Measurements on LiF (Fm-3m) find a Poisson's ratio of 0.225, a transverse speed of sound of 4.29 km/s (298 K) and a Debye temperature of 730 K (approximate, at or below 40 K). Measurements on LiF (rock salt, Fm-3m) find a longitudinal speed of sound of 7.154 km/s (298 K, adiabatic, Hill average from single-crystal constants, ultrasonic pulse). When wurtzite lithium fluoride in #186 is calculated with PBE, the C33 is 72.03 GPa, the C44 is 24.30 GPa, the Poisson's ratio (Hill) is 0.316, the polycrystalline longitudinal sound velocity is 6.255 km/s, the isotropic aggregate VS is 3.247 km/s and the Debye temperature derived from elastic moduli is 497.0 K.

When monoclinic MoVNa2O4 in #12 (+3% equibiaxial strain in (010)) is calculated with PBEsol (remark: doubtful), the magnetic moment is 0.10 Bohr magnetons per atom.

When triclinic MnW2LaO8 in #2 is calculated with PBE+U, the enthalpy of formation is -2.56 eV per atom.

When hexagonal Mo3Ta2C5 in #187 is calculated with PBEsol, the mass per unit volume is 11.14 g/cm^3, the average distance from each atom to its closest neighbor is 2.190 Å, the lattice constant a is 2.937 Å, the unit-cell parameter c is 14.17 Å and the Mo-site bond length averaged over the 6 nearest neighbours is 2.181 Å.

When tetragonal ReK2F4Cl2 in #123 (at 3 gigapascals) is calculated with PBE, the spin polarization around the Fermi energy is -9.50 % and the largest on-site spin moment is 2.247 μB.

We ran PBE on tetragonal ordered Ta0.5Nb0.5Ru in #139 (at 10 gigapascals) and found that its mean atomic volume is 15.4 Å^3/atom.

Experimentally, NiSi2 (Fm-3m) has a formation enthalpy of -87.7 kJ/mol (thermochemical value of Oelsen and Samson-Himmelstjerna). We ran r2SCAN+rVV10 on CaF2-type nickel disilicide and found that its enthalpy of formation is -0.37 eV per atom.

When B20 nickel monosilicide (+4.5% [110] uniaxial strain, lateral dimensions fixed) is calculated with PBE, the electronic density of states near the Fermi level (within about 0.2 eV) is 0.373 states/eV per atom and the uniaxial stress σ (positive in tension) is 9.146 GPa.